Calculated properties

ZnCd4S2Te3 (space group R3m) by DFT (r2SCAN) => enthalpy of formation -0.64 eV/atom
Be3Mg2CdSe6 (space group C2) by TM => directionally averaged hole effective mass (harmonic mean) 0.444 mₑ, E_mix (ref. BeMgSe2 and BeCdSe2, both P-4m2) -0.916 meV per atom
Ca2Pd3Sb (space group R-3m, rhombohedral) by hybrid DFT (HSE06) (remark: doubtful: it includes the strain energy of another functional's geometry) => enthalpy of formation -0.92 eV/atom
NbOsP (space group F-43m, cubic) by DFT (r2SCAN) => frequency of the lowest Γ-point optical mode (negative values denote imaginary frequencies) 233.9 cm-1
SiTa (space group Pnma, orthorhombic), uniaxially strained by -0.5% along [001] by DFT (PBEsol) (remark: without LO-TO splitting) => ω_max(Γ) 442 cm-1
HfSn2Te6 (space group C2/m, monoclinic), fixed Sn2TiTe6 cell by HSE03+SOC => theoretical VBM–CBM gap 0.00 eV
CuLuO2 (space group R-3m, rhombohedral), +2% (10-10) biaxial strain, out-of-plane dimension fixed by MACE-MPA-0 (machine-learned potential) => strain energy Es 11.62 meV per atom, half-trace of the in-plane stress tensor (compression negative) 6.074 GPa
GaInNSb (space group P4/nmm, tetragonal) by DFT (r2SCAN) => enthalpy of formation 0.39 eV/atom
CaSnZn2 (space group Fm-3m, cubic) by DFT (PBEsol) => B0 49 GPa
Al3GaInP5 (space group R3m, rhombohedral) by DFT (r2SCAN) (remark: without LO-TO splitting) => ω_max(Γ) 470 cm-1
AuLu3O6 (space group P-1, triclinic) by hybrid DFT (HSE06) => frequency of the lowest Γ-point optical mode (negative values denote imaginary frequencies) 90.70 cm-1
Be2CdHgTe4 (space group I-4, tetragonal) by DFT (r2SCAN) => a 6.164 Å, unit cell dimension c 11.86 Å, density ρ 6.200 g/cm3, mean nearest-neighbour (NN) spacing 2.556 Å
Br2ClI (space group C2/m, monoclinic), -3% (001) biaxial strain by rVV10 (remark: doubtful: it relaxed to a cell whose proportions differ from the given one's by over 8%) => volume per atom 31.8 Å³ per atom
YMnRuSi2 (space group I-4m2) by DFT (r2SCAN) => volume per atom 16.3 Å³ per atom
BaCu2Pt2 (space group I4/mmm, tetragonal) by AM05 => enthalpy of formation -0.20 eV/atom
ordered MoSb0.5P0.5 (space group Pmn21, orthorhombic) by DFT (PBEsol) => frequency of the lowest Γ-point optical mode (negative values denote imaginary frequencies) 91.63 cm-1, λ 0.617, electronic mean free path at T = 300 K 2.821 nm
AuAgSe4 (space group P2/c) by DFT (LDA) (remark: doubtful: it includes the strain energy of another functional's geometry) => enthalpy of formation -0.03 eV/atom
Cu2S4SiZn (space group Pmn21, orthorhombic), pressure: 2.5 GPa by DFT (r2SCAN) => a 7.242 Å, unit-cell parameter b 6.347 Å, unit cell dimension c 6.069 Å, density ρ 4.152 g/cm3, mean nearest-neighbour (NN) spacing 2.183 Å, minimum first-shell distance around Cu 2.249 Å; vs expt.: Cu2S4SiZn (orthorhombic wurtz-stannite, Pmn21) at ambient pressure: density = 3.97 g/cm³ (calculated from X-ray cell); Cu2S4SiZn (Pmn21): a = 7.437, b = 6.4, c = 6.139 Å (296 K, diffraction, on the paper's own axes)
GaPdSn (space group F-43m, cubic) by MS-B86bl => volume per atom 20.0 Å³ per atom
GePdTa (space group P63mc, hexagonal) by DFT (r2SCAN) => volume per atom 15.9 Å³ per atom
Al2GaP3 (space group Imm2, orthorhombic), uniaxially strained by -2% along [100] by DFT (r2SCAN) => strain energy Es 3.787 meV per atom, tension-positive uniaxial stress -2.963 GPa
ordered Sn0.5Ge1.5C (space group Cm, monoclinic), pressure: 4 GPa by PBEsol+SOC (remark: doubtful) => N(E) within ~0.2 eV of EF 0.274 states/eV per atom
Ruddlesden-Popper O4Sr2Ti, applied [100]–[001] shear of +1.5% by mBEEF => theoretical VBM–CBM gap 2.48 eV; vs expt.: unstrained O4Sr2Ti (Ruddlesden-Popper n=1 layered perovskite, tetragonal, I4/mmm): band gap = 3.33 eV (powder, UV-Vis diffuse reflectance)
Au2Bi2CsK3 (space group Pm, monoclinic) by MACE-MPA-0+D3(BJ) (machine-learned potential) => enthalpy of formation -0.39 eV/atom